In2Si2O7 [C2/m] by PBEsol (remark: doubtful) -> hole mass (harmonic mean over directions) 2.009 m_e
triclinic Sc$_3$Al$_2$InN$_6$ [P$\bar{1}$], P$\bar{1}$ configuration, 43% heteroatomic pairs by LDA -> hole mass (harmonic mean over directions) 0.491 m_e
cubic perovskite SrHfO$_3$ by WC (remark: doubtful) -> hole mass (harmonic mean over directions) 1.289 m_e
trigonal K$_3$Cl$_2$Br [P$\bar{3}$m1], ε$_{biax}$ = -2% in the (0001) plane by LDA (VWN) -> hole mass (harmonic mean over directions) 1.381 m_e
rhombohedral BaNi$_2$V$_2$O$_8$ [R$\bar{3}$] by PW91 -> hole mass (harmonic mean over directions) 3.972 m_e, largest spin moment on one atom 1.383 μB [expt.: ordered moment 1.55 μB (for Ni, at 8 K, by neutron diffraction, on a powder)]
rhombohedral ScLiH$_2$F$_2$ [R3m] by optB88-vdW -> hole mass (harmonic mean over directions) 1.971 m_e
trigonal Ga$_3$PAs$_2$ [P3m1], under uniaxial strain of -2% in the [1$\bar{1}$00] direction by PBEsol -> hole mass (harmonic mean over directions) 0.142 m_e, energy relative to the unstrained cell 3.500 meV/atom, uniaxial stress, positive in tension -2.472 GPa
SnPtSSe$_3$, 2D form by GLLB-SC -> hole mass (harmonic mean over directions) 0.470 m_e
SiGe5N8 [I-4] by PBE (remark: doubtful) -> hole mass (harmonic mean over directions) 1.459 m_e
rhombohedral In$_3$AlO$_6$ [R3], ε$_{biax}$ = +1.5% in the (11$\bar{2}$0) plane, all other strains zero by PBEsol (remark: doubtful) -> hole mass (harmonic mean over directions) 2.446 m_e
monoclinic GeSi$_3$O$_8$ [C2/m], under uniaxial strain of -1% in the [001] direction by LDA -> hole mass (harmonic mean over directions) 1.220 m_e, energy relative to the unstrained cell 0.806 meV/atom, uniaxial stress, positive in tension -2.890 GPa
tetragonal LiBeAs [P4/nmm], under uniaxial strain of +1% in the [100] direction by LDA -> hole mass (harmonic mean over directions) 0.286 m_e, energy relative to the unstrained cell 0.639 meV/atom, uniaxial stress, positive in tension 1.571 GPa
tetragonal Pb2CuTeO6 [I4/m], ε_biax = +1% in the (001) plane by r²SCAN+rVV10 -> hole mass (harmonic mean over directions) 1.342 m_e, largest spin moment on one atom 0.693 μB, energy relative to the unstrained cell 1.546 meV/atom, mean in-plane stress, positive in tension 1.939 GPa
Pb2SiN2Cl2 [C2/m] by PBE -> hole mass (harmonic mean over directions) 1.326 m_e
Zn3SSeTe [Imm2] by PBEsol -> hole mass (harmonic mean over directions) 0.230 m_e
MnTiO$_3$-II by r2SCAN (remark: doubtful) -> hole mass (harmonic mean over directions) 4.822 m_e